Calculated properties

Crystal, Space group, Case, Method, Result, observed
zinc blende SiGe, -, [001] axis strained uniaxially by -2.4%, DFT-PBEsol, cell volume per atom 21.0 Å3/atom, -
tantalum pentoxide, Pnma, -, DFT (r2SCAN), cell volume per atom 14.0 Å3/atom, Ta2O5 (Pmmm): volume = 12.73 Å³/atom (diffraction)
Cu2C2N2SeS, Pm, -, DFT (r2SCAN), effective mass of electrons 1.77 m_e, -
Ta2Co3NiSi4, C222, with the lattice vectors of Hf2Co3NiSi4, DFT (r2SCAN), "N(E) within ~0.2 eV of E_F 0.703 states/eV per atom; Voigt–Reuss–Hill shear modulus 86.44 GPa; Hill-averaged Young's modulus 224.3 GPa; VRH Poisson's ratio 0.297; longitudinal wave velocity of the polycrystalline aggregate 5.778 km s⁻¹; speed of sound (shear waves, polycrystal) 3.103 km s⁻¹", -